First-principles data

When CaBaHfZrO6 (Pm, monoclinic) is calculated with r2SCAN, the volumetric mass density is 6.396 g/cm3, the ⟨dNN⟩ is 2.151 Å, the a-axis lattice constant is 5.844 Å, the length of lattice vector b is 4.126 Å, the cell length c is 5.850 Å and the angle between the a and c axes of the conventional cell is 91.44 °.

We ran PBEsol on Sr2HfSnO6 (Pmna, orthorhombic) and found that its volumetric mass density is 7.060 g/cm3, its ⟨dNN⟩ is 2.151 Å, its a-axis lattice constant is 5.746 Å, its length of lattice vector b is 8.056 Å, its cell length c is 5.776 Å and its mean Sn–neighbor distance (6 nearest neighbors) is 2.066 Å.

We ran rev-vdW-DF2 on Sn2Ge2AsS2Cl (Pm, monoclinic) and found that its volumetric mass density is 4.763 g/cm3, its ⟨dNN⟩ is 2.500 Å, its a-axis lattice constant is 4.478 Å, its length of lattice vector b is 3.943 Å, its cell length c is 11.00 Å and its angle between the a and c axes of the conventional cell is 90.22 °.

When HfTiO4 (I41/amd) is calculated with PBE, the volumetric mass density is 6.517 g/cm3, the ⟨dNN⟩ is 1.860 Å, the cell length c is 6.405 Å and the mean Hf–neighbor distance (8 nearest neighbors) is 2.240 Å. When HfTiO4 (Pbcn) is measured, the density is 7.21 g/cm³.

When AlGa3F12 (Im-3m) is calculated with PBEsol, the volumetric mass density is 3.577 g/cm3, the ⟨dNN⟩ is 1.866 Å, the a-axis lattice constant is 7.553 Å, the mean Al–neighbor distance (6 nearest neighbors) is 1.837 Å and the mean Ga–neighbor distance (6 nearest neighbors) is 1.905 Å.

When Ga4Ta3NbO16 (I-42m, tetragonal) is calculated with PBEsol, the volumetric mass density is 6.652 g/cm3, the ⟨dNN⟩ is 1.965 Å, the a-axis lattice constant is 5.399 Å, the cell length c is 20.05 Å, the mean Nb–neighbor distance (6 nearest neighbors) is 1.972 Å and the mean Ta–neighbor distance (6 nearest neighbors) is 1.972 Å.

When Si8Ge7C (Pm) is calculated with PBE, the volumetric mass density is 3.767 g/cm3, the ⟨dNN⟩ is 2.284 Å, the a-axis lattice constant is 6.692 Å, the length of lattice vector b is 3.875 Å, the cell length c is 12.67 Å and the angle between the a and c axes of the conventional cell is 90.23 °.

We ran PBEsol on InGaScAlO6 (R3, rhombohedral) and found that its volumetric mass density is 5.520 g/cm3, its ⟨dNN⟩ is 1.965 Å, its a-axis lattice constant is 5.169 Å, its cell length c is 13.75 Å, its mean Al–neighbor distance (6 nearest neighbors) is 1.943 Å and its mean Sc–neighbor distance (6 nearest neighbors) is 2.109 Å.

We ran PBEsol on Sc3AlInN5 (Cm, monoclinic) and found that its volumetric mass density is 5.281 g/cm3, its ⟨dNN⟩ is 2.156 Å, its a-axis lattice constant is 10.31 Å, its length of lattice vector b is 3.147 Å, its cell length c is 7.700 Å and its angle between the a and c axes of the conventional cell is 119.2 °.

When KAgLi2Ta2Nb2O12 (R3, rhombohedral) is calculated with PBE, the volumetric mass density is 6.023 g/cm3, the ⟨dNN⟩ is 1.988 Å, the a-axis lattice constant is 5.527 Å, the cell length c is 28.16 Å, the mean Ag–neighbor distance (3 nearest neighbors) is 2.427 Å and the mean K–neighbor distance (3 nearest neighbors) is 2.616 Å.

When PtAu3Ag (P1) is calculated with PBEsol, the volumetric mass density is 18.05 g/cm3, the ⟨dNN⟩ is 2.818 Å, the a-axis lattice constant is 4.947 Å, the length of lattice vector b is 5.697 Å, the cell length c is 6.391 Å and the mean Au–neighbor distance (12 nearest neighbors) is 2.855 Å.

We ran PBEsol on YScIn2Al2N6 (Pm, monoclinic) and found that its volumetric mass density is 6.177 g/cm3, its ⟨dNN⟩ is 2.179 Å, its mean Sc–neighbor distance (6 nearest neighbors) is 2.242 Å and its mean Y–neighbor distance (6 nearest neighbors) is 2.310 Å.

We ran PBE on Ca2SiCO6 (R32) and found that its volumetric mass density is 2.644 g/cm3, its ⟨dNN⟩ is 1.622 Å, its a-axis lattice constant is 5.264 Å, its cell length c is 16.98 Å, its mean C–neighbor distance (3 nearest neighbors) is 1.305 Å and its mean Si–neighbor distance (3 nearest neighbors) is 1.580 Å.

When alpha-BeCl2 (Ibam) is calculated with r2SCAN+D3(BJ), the volumetric mass density is 2.049 g/cm3, the ⟨dNN⟩ is 2.026 Å, the length of lattice vector b is 9.684 Å, the cell length c is 5.201 Å and the mean Cl–neighbor distance (2 nearest neighbors) is 2.026 Å. Experiment gives it a density of 1.899 g/cm³ (α' (metastable, orthorhombic body-centred, SiS2 type)) and a = 5.285, b = 9.807, c = 5.227 Å (diffraction, on the paper's own axes).

When Al3AsPSb (C2221, orthorhombic) is calculated with PBEsol, the volumetric mass density is 3.559 g/cm3, the ⟨dNN⟩ is 2.450 Å, the a-axis lattice constant is 5.772 Å, the length of lattice vector b is 17.29 Å, the cell length c is 5.771 Å and the mean As–neighbor distance (4 nearest neighbors) is 2.486 Å.

When Sc3Y2AlN6 (C2, monoclinic) is calculated with PBE, the volumetric mass density is 4.788 g/cm3, the ⟨dNN⟩ is 2.178 Å, the a-axis lattice constant is 5.597 Å, the length of lattice vector b is 9.909 Å, the cell length c is 5.579 Å and the angle between the a and c axes of the conventional cell is 108.2 °.

We ran PBE on AlIn3N4 (P3m1, trigonal) and found that its volumetric mass density is 6.044 g/cm3, its ⟨dNN⟩ is 2.070 Å, its a-axis lattice constant is 3.462 Å, its cell length c is 11.31 Å, its mean Al–neighbor distance (4 nearest neighbors) is 2.018 Å and its mean In–neighbor distance (4 nearest neighbors) is 2.158 Å.

When Cd4SeS2Te (Pm, monoclinic) is calculated with PBE, the volumetric mass density is 5.104 g/cm3, the ⟨dNN⟩ is 2.621 Å, the a-axis lattice constant is 6.140 Å, the length of lattice vector b is 4.363 Å, the cell length c is 8.750 Å and the angle between the a and c axes of the conventional cell is 90.04 °.

We ran r2SCAN on SnGe3 (Cc) and found that its volumetric mass density is 5.921 g/cm3, its ⟨dNN⟩ is 2.512 Å, its a-axis lattice constant is 10.05 Å, its length of lattice vector b is 7.240 Å, its cell length c is 7.197 Å and its angle between the a and c axes of the conventional cell is 133.9 °.

When ScAlN2 (C2/m) is calculated with LDA, the volumetric mass density is 4.330 g/cm3, the ⟨dNN⟩ is 2.068 Å, the a-axis lattice constant is 13.25 Å, the length of lattice vector b is 2.990 Å, the cell length c is 5.957 Å and the angle between the a and c axes of the conventional cell is 103.1 °.

We ran PBEsol on willemite-II Si3N4 (I-43d) and found that its volumetric mass density is 3.462 g/cm3, its ⟨dNN⟩ is 1.748 Å, its a-axis lattice constant is 6.457 Å and its mean Si–neighbor distance (4 nearest neighbors) is 1.748 Å. Measurements on Si3N4 (amorphous) find a density of 3.1 g/cm³.

We ran PBEsol on Y3In2AlGa2N8 (Cm, monoclinic) and found that its volumetric mass density is 6.675 g/cm3, its ⟨dNN⟩ is 2.185 Å, its a-axis lattice constant is 21.19 Å, its length of lattice vector b is 3.232 Å, its cell length c is 5.666 Å and its angle between the a and c axes of the conventional cell is 96.47 °.

We ran r2SCAN on HfZr7C6N2 (C2/m) and found that its volumetric mass density is 7.462 g/cm3, its ⟨dNN⟩ is 2.316 Å, its a-axis lattice constant is 11.44 Å, its length of lattice vector b is 6.610 Å, its cell length c is 5.723 Å and its angle between the a and c axes of the conventional cell is 109.4 °.

We ran PBE on Ca2ZnBN3 (I4/mmm) and found that its volumetric mass density is 3.440 g/cm3, its ⟨dNN⟩ is 1.837 Å, its a-axis lattice constant is 4.944 Å, its cell length c is 15.67 Å, its average distance between each Ca atom and its closest neighbour is 2.375 Å and its average distance between each Zn atom and its closest neighbour is 1.940 Å.

When Al3Ga2AsSb4 (Cm) is calculated with r2SCAN, the volumetric mass density is 4.652 g/cm3, the ⟨dNN⟩ is 2.586 Å, the a-axis lattice constant is 14.22 Å, the length of lattice vector b is 4.300 Å, the cell length c is 10.50 Å and the angle between the a and c axes of the conventional cell is 119.6 °.

When CsRb3Se6 (Cm, monoclinic) is calculated with PBEsol, the volumetric mass density is 4.324 g/cm3, the ⟨dNN⟩ is 2.818 Å, the a-axis lattice constant is 11.03 Å, the length of lattice vector b is 7.697 Å, the cell length c is 7.809 Å and the angle between the a and c axes of the conventional cell is 90.71 °.

We ran PBE on OsFeNi2B4 (Pm, monoclinic) and found that its volumetric mass density is 9.885 g/cm3, its ⟨dNN⟩ is 1.992 Å, its a-axis lattice constant is 4.010 Å, its length of lattice vector b is 3.082 Å, its cell length c is 5.528 Å and its angle between the a and c axes of the conventional cell is 91.18 °.

When ZnAl2O4 spinel is calculated with PBEsol, the volumetric mass density is 4.586 g/cm3, the ⟨dNN⟩ is 1.923 Å, the a-axis lattice constant is 8.098 Å and the mean Zn–neighbor distance (4 nearest neighbors) is 1.949 Å. Experiment gives ZnAl2O4 (Fd-3m) a density of 4.55 g/cm³ (gahnite) and a = 8.089 Å (295 K, synchrotron powder X-ray diffraction).

When BaCa2Ta3O9 (P-3m1, trigonal) is calculated with PBEsol, the volumetric mass density is 7.688 g/cm3, the ⟨dNN⟩ is 2.142 Å, the a-axis lattice constant is 5.694 Å, the cell length c is 6.957 Å, the mean Ba–neighbor distance (12 nearest neighbors) is 2.875 Å and the mean Ca–neighbor distance (12 nearest neighbors) is 2.835 Å.

When Cd3HgSe2S2 (Pm) is calculated with PBE, the volumetric mass density is 5.638 g/cm3, the ⟨dNN⟩ is 2.601 Å, the a-axis lattice constant is 7.009 Å, the length of lattice vector b is 4.293 Å, the cell length c is 7.439 Å and the angle between the a and c axes of the conventional cell is 90.02 °.

When Sn3Si3Ge2 (P1, triclinic) is calculated with r2SCAN, the volumetric mass density is 5.123 g/cm3, the ⟨dNN⟩ is 2.494 Å, the a-axis lattice constant is 6.214 Å, the length of lattice vector b is 6.276 Å, the cell length c is 6.279 Å and the mean Ge–neighbor distance (4 nearest neighbors) is 2.577 Å.

When AlIn5P6 (P31m, trigonal) is calculated with PBE, the volumetric mass density is 4.292 g/cm3, the ⟨dNN⟩ is 2.494 Å, the a-axis lattice constant is 7.185 Å, the cell length c is 6.810 Å, the mean In–neighbor distance (4 nearest neighbors) is 2.576 Å and the mean Al–neighbor distance (4 nearest neighbors) is 2.398 Å.